Calculated properties

Compound  Space group  System  Theory  Remark  Result  measured
AgNi₂VS₄  P4̄2m  (001) biaxial strain, ε = +2%  v2-sregTM  -  degree of spin polarisation around EF -81.26 %; maximum local spin moment 0.644 μ_B  -
TaWNb₂S₈  P3m1  -  HSE06+D3(BJ)  -  electronic DOS in a window of about ±0.4 eV centered on the Fermi energy 0.428 states/eV per atom  -
TaVNi₆  Pmm2  (010) biaxial strain, ε = +3.6%  PBEsol  -  cell volume per atom 12 A^3/atom  -
Ta₄C₅  I4/m  -  SevenNet-l3i5 (machine-learned potential)  -  cell volume per atom 12 A^3/atom  -
Y₃NiZn₂Al₃  P6̄2m  -  LAK  -  electronic DOS in a window of about ±0.2 eV centered on the Fermi energy 0.571 states/eV per atom  -
Ca₃SiO  Imma  uniaxial [100] strain of -2%  LDA  -  cell volume per atom 19 A^3/atom  unstrained Ca3SiO (Pnma): volume = 20.98 Å³/atom (diffraction)
Mg3Zn4STe6  R3m  -  PBEsol  -  cell volume per atom 29 A^3/atom  -
ZrRuOsAl  F4̄3m  at the lattice parameters of ZrRuFeAl  r²SCAN+SOC  -  electronic DOS in a window of about ±0.2 eV centered on the Fermi energy 0.718 states/eV per atom  -
Cd₂Mg₃S₃Se₂  Imm2  (010) biaxial strain, ε = +0.8%  optB88-vdW  doubtful  hole conductivity effective mass (directional harmonic mean) 0.510 m₀  -
BaPtO₃  P6₃22  -  evGW0@r²SCAN  -  theoretical electronic band gap 4.3 eV  -
Ti₃Ru₂In₃  P6̄2m  -  r²SCAN-L  -  cell volume per atom 18 A^3/atom  -
Ti₄MoRh₃  P4/mmm  -  PET-OMat-S (machine-learned potential)  -  frequency of the lowest Γ-point optical mode (negative values denote imaginary frequencies) 66.50 1/cm  -
MgV₂P₂O₁₀  C2/m  uniaxial [010] strain of -1%  PBEsol+DMFT  -  max. long-lived d moment (PM state) 1.033 μ_B; highest instantaneous on-site magnetic moment of the d electrons 1.588 μ_B  -
Mn2FeGa  P4/mmm  -  WC  -  atomic orbital magnetic moment (most magnetic element) 0.049 μ_B  -
Ge₂STe₃  P3̄m1  -  sX-LDA  -  theoretical electronic band gap 0.0 eV  -
Sc₃InO  Pm3̄m  uniaxial [111] strain of +1.5%  LAK  -  electronic DOS in a window of about ±0.2 eV centered on the Fermi energy 0.741 states/eV per atom; E(ε) − E(0) 1.693 meV per atom; uniaxial normal stress (compression negative) 2.494 GPa  -
TiMoReSe6  Cm  on the lattice of TiMoReS6  rev-vdW-DF2  -  electronic DOS in a window of about ±0.2 eV centered on the Fermi energy 0.313 states/eV per atom  -
HgAsSb  P3m1  -  PBEsol  without LO-TO splitting  maximum zone-center phonon frequency (no LO-TO splitting) 173 1/cm  -
Ta₂Co₂GeSi  Pmc2₁  -  PBEsol  -  cell volume per atom 13 A^3/atom  -
Ga₃AuO₆  P1̄  -  r2SCAN  doubtful: it includes the strain energy of another functional's geometry  formation energy -1.6 eV/atom  -
HgGe₂SnS₄  Cmmm  -  r2SCAN  -  cell volume per atom 21 A^3/atom  -
Gd4BiSbS4  P4/mmm  -  optB86b-vdW+U  -  net magnetization 2.8 μB per atom  -
K₅AgO₂Se  P4/mmm  -  r2SCAN  -  formation energy -1.2 eV/atom  -
CsRb₂RhO₄  I4̄m2  [001] axis strained by -3%, remaining dimensions unchanged  PBEsol  -  electronic DOS in a window of about ±0.2 eV centered on the Fermi energy 0.480 states/eV per atom; degree of spin polarisation around EF 99.28 %; maximum local spin moment 0.897 μ_B; E(ε) − E(0) 2.706 meV per atom; uniaxial normal stress (compression negative) -1.266 GPa  -